rev-vdW-DF2 gives GeO$_2$Pb (Cm) (external pressure of 2 GPa) an atomic volume of 16.4 Å3/atom. DFT-PBEsol predicts that Ag3Zn3Sn2 (Pm) (-0.5% biaxial strain in the (010) plane) has an atomic volume of 18.3 Å3/atom. PET-OMAD-S (machine-learned potential) predicts that hexagonal SnTi$_3$ (external pressure of 3 GPa) has an atomic volume of 16.9 Å3/atom. DFT-PBEsol gives FeCoNi (Amm2) (+1.5% biaxial strain in the (001) plane) an atomic volume of 10.8 Å3/atom. MACE-MPA-0 (machine-learned potential) predicts that potassium aurate (KAuO$_2$) (Cmcm) (uniaxially strained by +2% along [001]) has an atomic volume of 21.0 Å3/atom. In the lab, unstrained KAuO2 (Pmmm) shows a volume of 15.75 Å³/atom (diffraction). PBE+D3(BJ) predicts that F$_2$Na$_5$P (P4/mmm) (external pressure of 3 GPa) has an atomic volume of 17.5 Å3/atom. DFT-PBE predicts that the Fe-Co-Sn compound FeCo$_2$Sn$_3$ (Cmmm) (remark: doubtful) has an atomic volume of 17.9 Å3/atom. PBE+D3(BJ) gives zirconium platinum selenide (ZrPt$_2$Se$_6$) (P$\bar{3}$m1) an atomic volume of 21.4 Å3/atom. PET-OMat-S (machine-learned potential) predicts that B2 ErZn (Pm-3m) (-1% uniaxial strain along [110]) has an atomic volume of 22.0 Å3/atom. DFT-PBE predicts that AsGa$_2$N (P$\bar{4}$m2) has an atomic volume of 17.3 Å3/atom. DFT-PBE predicts that GeSbScSe$_2$Te$_2$ (I$\bar{4}$m2) (uniaxially strained by -1.2% along [001]) has an atomic volume of 28.2 Å3/atom. DFT-PBEsol predicts that ordered Si$_{0.375}$Ge$_{0.625}$ (Cm) ((001)-plane biaxial strain: +1%) has an atomic volume of 22.1 Å3/atom. DFT-PBE predicts that Mg2ZrGeO6 (R3) has an atomic volume of 11.1 Å3/atom. MACE-MPA-0 (machine-learned potential) predicts that FeO$_{12}$Pb$_4$RuTa$_2$ (I4/mmm) (uniaxially strained by -1% along [100]) has an atomic volume of 13.3 Å3/atom. PBE+U gives Ca$_3$CoFO$_4$ (I4/mcm) an atomic volume of 12.8 Å3/atom. DFT-r2SCAN gives gallium antimonide (GaSb) an atomic volume of 28.8 Å3/atom. DFT-r2SCAN gives Sc2In2As3N (I4/mmm) an atomic volume of 19.8 Å3/atom. DFT-PBEsol gives Cu$_3$PTe$_4$ (I$\bar{4}$2m) an atomic volume of 25.0 Å3/atom. DFT-PBEsol gives W2MoSi6 (C222) (+1% biaxial strain in the (100) plane) an atomic volume of 13.5 Å3/atom. WC predicts that trinickel aluminide (Ni$_3$Al) (Fm$\bar{3}$m) (external pressure of 12 GPa) has an atomic volume of 10.5 Å3/atom. PET-OMat-S (machine-learned potential) gives wurtzite zinc sulphide an atomic volume of 20.2 Å3/atom. Measurements on it find a volume of 19.81 Å³/atom (diffraction). DFT (LDA) gives HfSSe (P2$_1$/m) (uniaxially strained by -0.8% along [001]) an atomic volume of 22.0 Å3/atom. DFT-PBEsol predicts that barium niobium titanium oxide (Ba$_2$NbTiO$_6$) (P4/mmm) has an atomic volume of 13.0 Å3/atom. vdW-DF-cx predicts that ordered Cd$_{0.5}$Zn$_{0.5}$O (P3m1) has an atomic volume of 13.9 Å3/atom. DFT (LDA) gives PbSe (P63/mmc) an atomic volume of 27.8 Å3/atom. Experimentally, PbSe (Fm-3m) has a volume of 28.67 Å³/atom (298 K, diffraction). DFT-PBEsol predicts that strontium niobium sulfide (Sr$_3$Nb$_2$S$_7$) (C2/m) (external pressure of 2 GPa) has an atomic volume of 22.4 Å3/atom. DFT-PBE predicts that cuprous bromide-V (external pressure of 4 GPa) has an atomic volume of 19.8 Å3/atom. When CuBr (F-43m) at ambient pressure is measured, the volume is 23.09 Å³/atom (diffraction). rev-vdW-DF2 predicts that molybdenum rhenium selenide (MoReSe$_4$) (P$\bar{6}$m2) has an atomic volume of 20.2 Å3/atom. DFT-PBEsol predicts that the Nb-Mo compound NbMo$_5$ (Cmmm) ((001)-plane biaxial strain: -1%) has an atomic volume of 15.5 Å3/atom. AM05 predicts that the Ta-Nb-W-Mo compound Ta$_3$NbWMo$_3$ (Cmm2) ((001)-plane biaxial strain: +0.5%) has an atomic volume of 16.4 Å3/atom. DFT-PBE predicts that TiVSi2 (Pmmm) has an atomic volume of 13.8 Å3/atom. DFT (LDA) gives yttrium indium nitride (Y$_2$InN$_3$) (P$\bar{3}$m1) an atomic volume of 13.4 Å3/atom.